[DFT (r2SCAN)] BaIrF6 in R-3: volume per atom = 14 A^3/atom; vs experiment: volume 14.38 Å³/atom (293 K, diffraction)
[RPBE] GdZrSb in I4/mmm, (001) surface: adsorption energy of atomic nitrogen at the GGA-RPBE level = 0.51 eV
[HSE06+D3] beta-copper(I) tetraiodomercurate(II) in I-42m: theoretical minimum vertical gap between the valence and conduction bands = 1.86 eV, density = 6.39 g cm⁻³, energy relative to competing phases = -2 meV atom⁻¹; vs experiment: density 6.116 g/cm³ (tetragonal (red)); Cu2HgI4 (I-42m): band gap 1.96 eV (film, optical measurement)
[DFT (r2SCAN)] V5Ge3 in I4/mcm: density = 7.09 g cm⁻³, energy relative to competing phases = -35 meV atom⁻¹, cohesive energy = 4.80 eV per atom, density of states at the Fermi energy = 0.34 per eV per atom
[DFT (r2SCAN)] PdLi2H6 in Fm-3m: ΔHf = -0.2 eV per atom
[hybrid DFT (HSE06)] tetragonal bismuth oxybromide: theoretical electronic band gap = 3.1 eV; vs experiment: band gap 2.7 eV (matlockite, indirect, approximate value)
[r2SCAN+rVV10] Au3I2Cl in Cmme: ΔHf = -0.1 eV per atom
[DFT (r2SCAN)] ThEuN2 in R-3m: volume per atom = 17 A^3/atom
[learned potential, on a structure that it relaxed and DFT didn't] In3Pt2 in P-3m1, (0001) surface: adsorption energy E_ads of COOH (structure optimized and energy computed with a machine-learning interatomic potential) = -0.65 eV, adsorption energy E_ads of HCOO (structure optimized and energy computed with a machine-learning interatomic potential) = -0.79 eV, ΔE_ads(COOH) − ΔE_ads(HCOO) (MLIP energies, MLIP-optimized structure) = 0.14 eV
[DFT (r2SCAN)] PtGa4 in P4/mmm: density = 8.28 g cm⁻³, cohesive energy = 3.74 eV per atom, density of states at the Fermi energy = 0.32 per eV per atom
[DFT (PBE)] Be3Co in Pm-3m, (110) surface, treated as non-magnetic: work function φ = 4.6 eV
[B3LYP-D3(BJ)] alkoxysilane Me(MeO)SiH2 at 200 °C: transition-state energy on oxide = 0.83 eV, ΔEr on the oxide surface = -0.24 eV
[LDA against the same mixture] FeTiTe in F-43m, compare: mixture: E(compound) − E(competing-phase mixture) in DFT-LDA = -87 meV atom⁻¹
[RPBE] CoTbC2 in Amm2, (100) surface: adsorption energy of atomic carbon at the GGA-RPBE level = 2.45 eV, RPBE adsorption energy of CH3 = 0.08 eV, ΔE(*C) − ΔE(*CH3) (GGA-RPBE) = 2.37 eV
[DFT (r2SCAN)] AlYBa2Po5 in Cmc21: ΔHf = -1.3 eV per atom
[DFT (r2SCAN)] BaSnF6 in R-3m, (11-20) surface: surface energy = 0.3 J/m^2